Computed values

- Hf$_5$TiS$_6$ in P-62m, +2% biaxial strain parallel to (0001): hybrid DFT (HSE06) (remark: without LO-TO splitting) highest Γ-point phonon frequency 355 1/cm
- Ag$_4$SiGeSe$_6$ in Cm: DFT (r2SCAN) mean Se-site bond distance (CN = 4) 2.555 Å
- PtCu$_2$ in I4/mmm: DFT (r2SCAN) average volume per atom 13 Å³/atom
- ZrAuCu2 in Pmm2: PET-MAD-S 1.6 (machine-learned potential) (remark: doubtful: it relaxed to a cell whose proportions differ from the given one's by over 8%) Voigt–Reuss–Hill shear modulus 30.00 GPa, VRH-averaged elastic modulus E 83.24 GPa, isotropic Poisson ratio (VRH) 0.387, polycrystalline longitudinal sound velocity 3.867 km/s, transverse elastic wave velocity in the polycrystal 1.658 km/s, Debye temperature from elastic constants 222.3 K
- L10 TaIr: optB88-vdW incompressibility 280 GPa
- CdZnPb$_2$Bi$_4$ in I-4: DFT (LDA) lowest zone-center optical phonon frequency (negative if imaginary) 19.00 1/cm
- ordered Al$_{0.5}$In$_{0.5}$O in I4mm: hybrid DFT (HSE06) calculated energy gap 3.4 eV
- γ′-tetracobalt nitride, +3% biaxial strain parallel to (111): r²SCAN+SOC calculated energy gap 0.0 eV
- 2H beta-CuCNS, +1% biaxial strain parallel to (10-10): DFT (r2SCAN) lowest zone-center optical phonon frequency (negative if imaginary) 31.19 1/cm, average electronic part of the relative permittivity 4.567, directionally averaged long-wavelength refractive index 2.137
- Li$_2$BaTiO$_4$ in I-42m: DFT-PBEsol lowest zone-center optical phonon frequency (negative if imaginary) 145.7 1/cm, average electronic part of the relative permittivity 3.796, directionally averaged long-wavelength refractive index 1.948, optical anisotropy Δn (n$_e$ − n$_o$) 0.036
- ordered Ga$_{0.2}$In$_{0.8}$N in I4/m: DFT-PBEsol calculated smallest valence-to-conduction band gap at the same k-point 0.991 eV; vs measured: Ga0.2In0.8N (alloy, P63mc): band gap 0.98 eV (film, 10 K, photoluminescence)
- zinc-blende beryllium monoxide, +1.5% biaxial strain parallel to (001): DFT-PBEsol (remark: without LO-TO splitting) highest Γ-point phonon frequency 701 1/cm; vs measured: unstrained BeO (bromellite, P63mc): highest zone-centre phonon 1097 cm⁻¹ (Raman)
- BaSr$_4$N$_2$Te$_2$ in C2/m: PBEsol0 calculated energy gap 2.2 eV
- Ga$_2$Se$_2$Te in I4$_1$md, uniaxial [001] strain of -1%: DFT-PBEsol lowest zone-center optical phonon frequency (negative if imaginary) 39.01 1/cm, mean κ$_{lat}$ (T = 300 K) 1.645 W/m-K, phonon thermal conductivity perpendicular to the c-axis at 300 K 1.690 W/m-K, c-axis lattice thermal conductivity at 300 K 1.553 W/m-K, average κ$_L$ at 300 K (isotopically pure) 1.661 W/m-K
- cadmium metasilicate in Ibam: DFT (r2SCAN) lowest zone-center optical phonon frequency (negative if imaginary) -54.20 1/cm, average electronic part of the relative permittivity 3.065, directionally averaged long-wavelength refractive index 1.751; vs measured: CdSiO3 (orthorhombic): refractive index 1.739 (at 589 nm, single value listed)
- HfOsCoGa in F-43m: DFT (LDA) lowest zone-center optical phonon frequency (negative if imaginary) 184.3 1/cm
- NaInTe2 in I-42d: DFT (r2SCAN) ρ$_{calc}$ 4.253 g/cm3, average distance from each atom to its closest neighbor 2.878 Å, lattice constant a 7.218 Å, c-axis lattice parameter 11.78 Å, mean Na-site bond distance (CN = 4) 3.103 Å
- Cu$_2$AlInSe$_4$ in I-4: DFT-PBEsol incompressibility 67 GPa
- La$_2$MgScNi$_4$Ga$_4$ in C2/m: DFT-PBEsol ΔH$_f$ -0.5 eV atom⁻¹
- KNaS in P6$_3$/mmc: MACE-MPA-0 (machine-learned potential) elastic stiffness constant C$_{44}$ 16.97 GPa, isotropic Poisson ratio (VRH) 0.227, polycrystalline longitudinal sound velocity 4.717 km/s, transverse elastic wave velocity in the polycrystal 2.803 km/s, Debye temperature from elastic constants 310.5 K
- Ba$_3$Hf$_2$O$_7$ in I4/mmm, -0.75% biaxial strain parallel to (100): evGW0@r²SCAN calculated energy gap 5.1 eV
- kesterite CZGeS, +3% (110) biaxial strain, out-of-plane dimension fixed: hybrid DFT (HSE06) lowest zone-center optical phonon frequency (negative if imaginary) 68.28 1/cm
- Mg$_2$Zn$_2$S$_3$Te in Cmmm: MS-PBEl average volume per atom 19 Å³/atom
- Fe$_2$Co in Fd-3m, in the unit cell of Fe$_2$Pd: hybrid DFT (HSE06) density of states within about 0.2 eV of the Fermi energy 0.341 states/eV per atom, spin polarisation in the vicinity of the Fermi level -41.14 %, maximum spin magnetic moment on a single atom 3.051 μB